DFT results

| Formula | Space group | Case | Method | Remark | Result | lab value |
|---|---|---|---|---|---|---|
| NbTaAsP | Pmm2 | uniaxial strain ε = -1.6% along [010] | DFT-PBEsol | - | cell length a 3.374 Å; b lattice parameter 3.342 Å; c 11.52 Å; density ρ 9.707 g cm⁻³; average nearest-neighbour interatomic distance 2.538 Å; shortest P nearest-neighbour distance 2.514 Å | - |
| HfZr2N3 | P-6m2 | +1% biaxial strain in the (0001) plane | DFT-PBEsol | - | cell length a 3.179 Å; c 16.20 Å; density ρ 9.440 g cm⁻³; average nearest-neighbour interatomic distance 2.275 Å; shortest Hf nearest-neighbour distance 2.268 Å; longest Hf bond length in the first coordination shell 2.271 Å | - |
| Al7CuRu8 | I4/mmm | - | DFT-r2SCAN | - | cell length a 8.425 Å; c 5.946 Å; density ρ 8.348 g cm⁻³; average nearest-neighbour interatomic distance 2.567 Å; shortest Al nearest-neighbour distance 2.577 Å; longest Al bond length in the first coordination shell 2.597 Å | - |
| IrMgSr2O6 | Fm-3m | - | DFT-PBE | not the ground state | cell length a 7.952 Å; density ρ 6.444 g cm⁻³; average nearest-neighbour interatomic distance 2.121 Å; shortest Ir nearest-neighbour distance 1.935 Å; longest Ir bond length in the first coordination shell 1.935 Å | - |
| dipalladium silicide | P6_3/mmc | at 3 GPa | DFT-PBE | - | cell length a 4.185 Å; c 5.627 Å; density ρ 9.374 g cm⁻³; average nearest-neighbour interatomic distance 2.543 Å; mean first-shell distance at the Pd site 2.731 Å | Pd2Si (P-62m) at ambient pressure: density = 9.59 g/cm³ |
| MgGeSi2N4 | I-4 | - | DFT-PBE | - | cell length a 4.849 Å; c 7.920 Å; density ρ 3.730 g cm⁻³; average nearest-neighbour interatomic distance 1.881 Å | - |
| body-centered cubic vanadium metal | - | at 10 GPa | DFT-PBEsol | - | cell length a 2.914 Å; density ρ 6.836 g cm⁻³; average nearest-neighbour interatomic distance 2.524 Å; shortest V nearest-neighbour distance 2.524 Å; longest V bond length in the first coordination shell 2.524 Å; ΔV/V -4.559 % | V (Im-3m) at ambient pressure: density = 6.1 g/cm³ (293 K); V (cubic, Im-3m) at ambient pressure: a = 3.02 Å |
| NbTaP2 | Pmm2 | biaxially strained by -2% in the (001) plane | DFT-PBEsol | - | cell length a 3.250 Å; b lattice parameter 3.250 Å; c 11.52 Å; density ρ 9.168 g cm⁻³; average nearest-neighbour interatomic distance 2.496 Å; shortest P nearest-neighbour distance 2.493 Å | - |
| PtCd | R-3m | - | DFT-PBEsol | - | cell length a 2.920 Å; avg. NN distance at the Cd site (12 neighbors) 2.871 Å | - |
| SnCs2BrClI4 | I4mm | biaxially strained by +1.5% in the (001) plane | DFT-r2SCAN | - | cell length a 8.356 Å; c 11.19 Å; density ρ 4.284 g cm⁻³; average nearest-neighbour interatomic distance 3.026 Å; shortest Br nearest-neighbour distance 2.648 Å; longest Br bond length in the first coordination shell 2.648 Å | - |
| Ga2SbAs | P-4m2 | - | DFT (LDA) | - | cell length a 4.136 Å; c 17.46 Å; density ρ 5.606 g cm⁻³; average nearest-neighbour interatomic distance 2.520 Å; shortest As nearest-neighbour distance 2.472 Å; longest As bond length in the first coordination shell 2.475 Å | - |
| tausonite (strontium titanium oxide) | - | at 4 GPa | DFT-PBE | - | cell length a 3.912 Å; density ρ 5.090 g cm⁻³; average nearest-neighbour interatomic distance 2.118 Å; shortest O nearest-neighbour distance 1.956 Å; longest O bond length in the first coordination shell 1.956 Å; ΔV/V -2.223 % | SrTiO3 (isometric, Pm-3m) at ambient pressure: density = 5.13 g/cm³ (single crystal); SrTiO3 (perovskite, Pm-3m) at ambient pressure: a = 3.905 Å (298 K) |
| Pd6TaSc | P4/mmm | uniaxial strain ε = -1.5% along [110] | DFT-PBEsol | - | cell length a 3.895 Å; c 7.916 Å; density ρ 11.96 g cm⁻³; average nearest-neighbour interatomic distance 2.731 Å; shortest Ta nearest-neighbour distance 2.731 Å; longest Ta bond length in the first coordination shell 2.777 Å | - |
| tin monocarbide | P6_3mc | starting from the P63mc structure | DFT-r2SCAN | - | cell length a 3.568 Å; c 17.49 Å; density ρ 6.753 g cm⁻³; average nearest-neighbour interatomic distance 2.185 Å; minimum nearest-neighbour distance for Sn 2.184 Å | - |
| AlGa3N2P2 | Cm | uniaxial strain ε = -0.8% along [010] | DFT-r2SCAN | - | cell length a 13.00 Å; b lattice parameter 3.476 Å; c 6.085 Å; density ρ 4.447 g cm⁻³; average nearest-neighbour interatomic distance 2.059 Å; shortest P nearest-neighbour distance 2.244 Å | - |
| Bi3Sb2Te5 | R-3m | uniaxial strain ε = +2% along [0001] | DFT-PBEsol | - | cell length a 4.706 Å; c 48.96 Å; density ρ 8.003 g cm⁻³; average nearest-neighbour interatomic distance 3.158 Å; shortest Te nearest-neighbour distance 3.119 Å; longest Te bond length in the first coordination shell 3.215 Å | - |
| tungstic oxide | Pm-3m | uniaxial strain ε = +2.4% along [111] | DFT-PBE | - | cell length a 3.836 Å; density ρ 6.823 g cm⁻³; average nearest-neighbour interatomic distance 1.918 Å; shortest W nearest-neighbour distance 1.918 Å; longest W bond length in the first coordination shell 1.918 Å; average lateral strain -0.866 % | unstrained WO3 (Pm-3m): a = 3.772 Å (powder); unstrained WO3 (monoclinic, P21/c): density = 7.2 g/cm³ |
| CoFe4O5 | I4/mmm | - | DFT-PBEsol | - | cell length a 2.992 Å; c 21.22 Å; density ρ 6.335 g cm⁻³; average nearest-neighbour interatomic distance 2.093 Å; shortest O nearest-neighbour distance 2.043 Å; longest O bond length in the first coordination shell 2.196 Å | - |
| VNbC | P3m1 | biaxially strained by +3% in the (11-20) plane | DFT-PBEsol | - | cell length a 3.054 Å; c 4.860 Å; density ρ 6.752 g cm⁻³; average nearest-neighbour interatomic distance 2.077 Å; shortest C nearest-neighbour distance 2.028 Å; longest C bond length in the first coordination shell 2.215 Å | - |
| Al2Ga5P2As5 | R3m | - | DFT-PBE | - | cell length a 4.012 Å; c 68.80 Å; density ρ 4.357 g cm⁻³; average nearest-neighbour interatomic distance 2.441 Å; shortest Al nearest-neighbour distance 2.429 Å; longest Al bond length in the first coordination shell 2.482 Å | - |
| Zn3Mg4O7 | R3m | - | DFT-PBE | - | cell length a 3.033 Å; c 51.91 Å; density ρ 4.882 g cm⁻³; average nearest-neighbour interatomic distance 2.134 Å | - |
| GdNaCl4 | P-1 | - | PBE+U | - | cell length a 6.817 Å; b lattice parameter 6.864 Å; c 7.108 Å | - |
| AlGaO3 | - | 2D slab | DFT-PBEsol | - | cell length a 2.973 Å; average nearest-neighbour interatomic distance 1.823 Å; separation of the outermost nuclei along the surface normal 4.429 Å | - |
| W3TaS7Te | Cm | - | r2SCAN+D3(BJ) | - | cell length a 25.82 Å; b lattice parameter 3.255 Å; c 5.628 Å; density ρ 7.801 g cm⁻³; average nearest-neighbour interatomic distance 2.437 Å; lattice parameter β (conventional cell) 102.5 deg | - |
| cubic lanthanum cobaltate | Pm-3m | at 5 GPa | DFT-r2SCAN | - | cell length a 3.783 Å; density ρ 7.540 g cm⁻³; average nearest-neighbour interatomic distance 2.048 Å; shortest Co nearest-neighbour distance 1.892 Å; longest Co bond length in the first coordination shell 1.892 Å; ΔV/V -2.318 % | LaCoO3 (Pm-3m) at ambient pressure: a = 3.82 Å (diffraction); LaCoO3 (R-3c) at ambient pressure: density = 7280 kg/m³ (298 K, from lattice constants) |
| NiCoW2 | Fm-3m | at 6 GPa | DFT-PBEsol | - | cell length a 5.880 Å; density ρ 15.85 g cm⁻³; average nearest-neighbour interatomic distance 2.546 Å; avg. NN distance at the W site (8 neighbors) 2.546 Å | - |
| ZnHg2Te3 | Imm2 | - | DFT (LDA) | - | cell length a 4.438 Å; b lattice parameter 13.31 Å; c 6.298 Å; density ρ 7.580 g cm⁻³; average nearest-neighbour interatomic distance 2.661 Å; shortest Zn nearest-neighbour distance 2.595 Å | - |
| Au2P3 | C2/m | uniaxial strain ε = +4.5% along [001] | DFT-r2SCAN | - | cell length a 5.821 Å; b lattice parameter 14.20 Å; c 4.944 Å; density ρ 8.316 g cm⁻³; average nearest-neighbour interatomic distance 2.270 Å; shortest P nearest-neighbour distance 2.214 Å | Au2P3 (C2/m): a = 5.863, b = 14.439, c = 4.674 Å (X-ray diffraction, on the paper's own axes) |
| Mo2AlAgO8 | P2 | - | DFT-PBE | - | cell length a 4.727 Å; b lattice parameter 5.821 Å; c 5.004 Å; density ρ 5.485 g cm⁻³; average nearest-neighbour interatomic distance 1.871 Å; lattice parameter β (conventional cell) 90.36 deg | - |
| SnGeSi2O8 | Pm | +2.4% uniaxial strain along [001] | DFT-r2SCAN | - | cell length a 4.306 Å; b lattice parameter 2.850 Å; c 9.075 Å; density ρ 5.599 g cm⁻³; average nearest-neighbour interatomic distance 1.838 Å; shortest Sn nearest-neighbour distance 1.989 Å | - |
| tetragonal Ruddlesden-Popper Hf2Sr3O7 | - | at 5 GPa | DFT-PBE | - | cell length a 4.085 Å; c 20.78 Å; density ρ 7.010 g cm⁻³; average nearest-neighbour interatomic distance 2.174 Å; shortest Hf nearest-neighbour distance 2.043 Å; longest Hf bond length in the first coordination shell 2.073 Å | - |
| CoFe2Gd2Si9 | Cmcm | - | PBE+U | - | cell length a 12.62 Å; b lattice parameter 6.944 Å; c 9.288 Å | - |